Calculated properties

r²SCAN gives an O dopant on a N site (ON) in LaIrSiN [P4/nmm] (substituted fraction x = 1/8) a lattice parameter a of 4.021 Å, a cell length c of 8.202 Å, a mean distance between the dopant and the closest atom of 1.730 Å and a per-atom volume change ΔV/V$_0$ of -0.030 %.
HSE06 predicts that Ta$_2$AlC MAX phase [P6$_3$/mmc] has a density of states N(E) averaged over approximately E$_F$ ± 0.2 eV of 0.276 states/eV per atom.
TM gives a Sb dopant on a Nb site (SbNb) in Nb$_3$S$_4$ [P6$_3$/m] (substituted fraction x = 1/12) (remark: doubtful: it includes the strain energy of another functional's geometry) a substitution energy of 4.09 eV.
HSE06 gives an Ag dopant on a Na site (AgNa) in KNa$_2$BO$_3$ [Pmmn] (substituted fraction x = 1/8) a computed largest spacing between adjacent energy levels near the Fermi level of 3.950 eV and a computed ε(lowest unoccupied) − ε(highest occupied) of 3.950 eV.
HSE06 gives the neutral O vacancy (VO) (next to 1 Ta) in La$_6$TaO$_{12}$ [R-3] (38-atom supercell, referenced to the pure elements) (remark: doubtful: it includes the strain energy of another functional's geometry) an E$_f$ of -1.93 eV.
rVV10 predicts that a sheet of ZrSn$_2$SSe$_5$ [Cm] (number of layers: 1) has an IP of 6.04 eV.
r²SCAN predicts that the (10-10) surface of Mg6Rh2Pd [P-3m1] (7.8 Å film) has an average nearest-neighbor distance ⟨d$_{NN}$⟩ of 2.602 Å, a slab thickness between the outermost nuclei of 7.207 Å and a shortest interatomic distance of 2.502 Å.
rVV10 gives GeTe [C2/m] a mean atomic volume of 32.4 Å3/atom. Experiment gives GeTe (Fm-3m) a volume of 27.16 Å³/atom (diffraction).